N12 gives Cu2HfS4Tl2 (C2/m) a calculated direct band gap of 0.527 eV.
r2SCAN gives BaCu2Te2(010) surface (Pnma) (8.8 Å thin film) a calculated direct band gap of 1.327 eV.
HISS predicts that the (110) surface of Sr2Sn3O8 (C2/m) (11.1 Å film) has a calculated direct band gap of 4.511 eV.
r2SCAN gives tricalcium aluminate(101) surface (I4/mmm) (10.8 Å thin film) a calculated direct band gap of 4.021 eV.
PBEsol+D3(BJ) predicts that Al2As3Ga(10-10) surface (P6_3mc) (10.4 Å thin film) has a calculated direct band gap of 1.247 eV.
HSE06+D3 predicts that an isolated sheet of InSbSe3 (P3m1) (thickness of 2 layers) has a calculated direct band gap of 1.219 eV. Experiment gives bulk InSbSe3 (Pnma) a band gap of 0.92 eV (optical measurement).
HSE06 gives β-silver gallium oxide(010) surface (3.5 Å thin film) a calculated direct band gap of 2.718 eV. In the lab, bulk AgGaO2 (Pna21) shows a band gap of 2.19 eV (powder).
HSE06+D3 predicts that an isolated sheet of Cl2NbSe2 (P-1) (thickness of 2 layers) has a calculated direct band gap of 2.074 eV.
HLE16 gives HISeZr (R3m) a calculated direct band gap of 1.876 eV.
HSE12 predicts that BaI4 (P-1) has a calculated direct band gap of 2.594 eV.
HSE06 predicts that LaNiP2Sc (P6_3mc) (remark: doubtful: the gap is so narrow that the bands may be crossed or inverted) has a calculated direct band gap of 0.501 eV.
HSE06+D3(BJ) gives an isolated sheet of α-zirconium nitride chloride (thickness of 2 layers) a calculated direct band gap of 2.925 eV and a hole conductivity effective mass (directional harmonic mean) of 0.461 mₑ. Measurements on bulk ZrNCl (R-3m) find a smallest direct gap of 3.4 eV (at an unstated temperature, by optical absorption).
HSE06 predicts that FeSSe(010) surface (P2_1/c) (11.0 Å thin film) has a calculated direct band gap of 2.067 eV.
HSE12 predicts that BrSbSr2(11-20) surface (R-3m) (9.5 Å thin film) has a calculated direct band gap of 1.649 eV.
GW (G0W0@r2SCAN) predicts that As2BaCdSr (Cmc2_1) has a calculated direct band gap of 1.242 eV.
HSE06+D3 gives an isolated sheet of CaO3Sn2 (Pnma) (1 ML) a calculated direct band gap of 2.938 eV.